First-principles data

formula; symmetry; system; functional; remark; result; expt.
Pt2La8Se2TeS3; #12; -1.5% biaxial strain parallel to (100); r2SCAN+SOC; -; density of states within about 0.4 eV of the Fermi level 0.615 states/eV per atom; -
HfPd2NiGe2; P-4m2; -; PET-OMat-S (machine-learned potential); -; lowest optical phonon at the zone centre (negative if imaginary) 43.58 cm⁻¹; -
Sn2Y; #63; -1.2% biaxial strain parallel to (001); r²SCAN; -; "lattice constant a 4.352 Å; lattice constant b 16.41 Å; lattice constant c 4.363 Å; density 6.959 g/cm³; mean distance to the nearest neighbour 3.066 Å; shortest distance from Y to its first shell of neighbours 3.145 Å"; Sn2Y (Cmcm): a = 4.398, b = 16.32, c = 4.304 Å (on the paper's own axes)
Mg4InSe5; I4/mmm; -; PET-OMAD-S (machine-learned potential); without LO-TO splitting; highest zone-center phonon frequency 238 cm⁻¹; -